Simulation summary

[r2SCAN] orthorhombic TaZr3N4 [Pmm2]: volume = 11.6 Å³/atom
[revTPSS] monoclinic ordered CdS0.25Se0.75 [Pm]: volume = 28.2 Å³/atom
[r2SCAN+D3(BJ)] InGaSTe [P3m1]: volume = 28.3 Å³/atom
[PET-OMAD-S (machine-learned potential)] cubic VAu3Te4 [P-43m]: volume = 30.1 Å³/atom
[PBEsol] tetragonal Ni3Ti5 [P4/mmm]: volume = 13.9 Å³/atom
[rev-vdW-DF2] orthorhombic silver aluminum telluride (AgAlTe2) [Pmn2_1], +0.8% equibiaxial strain in (100): volume = 32.0 Å³/atom; vs measured: unstrained AgAlTe2 (I-42d): volume = 29.31 Å³/atom (diffraction)
[r2SCAN+rVV10] orthorhombic Sn2F3Br [Cmcm]: volume = 20.6 Å³/atom
[PBEsol] rhombohedral NaNCO [R3m], at 5 GPa: volume = 12.3 Å³/atom; vs measured: NaNCO (R3m) at ambient pressure: volume = 13.93 Å³/atom (diffraction)
[HSE06] orthorhombic magnesium orthogermanate (Mg2GeO4) [Imma], ε_[001] = +1%, uniaxial: volume = 10.3 Å³/atom; vs measured: unstrained Mg2GeO4 (Fd-3m): volume = 10.01 Å³/atom (diffraction)
[MS-PBEl] cubic IrGe2 [Fm-3m]: volume = 17.2 Å³/atom
[PBEsol] B2 PdMn, -2.4% equibiaxial strain in (001) (remark: not the ground state): volume = 14.5 Å³/atom; vs measured: unstrained PdMn (Pm-3m): volume = 15.63 Å³/atom (diffraction)
[rev-vdW-DF2] trigonal tellurium disulfide (TeS2) [P-3m1], +1.5% equibiaxial strain in (0001): volume = 24.7 Å³/atom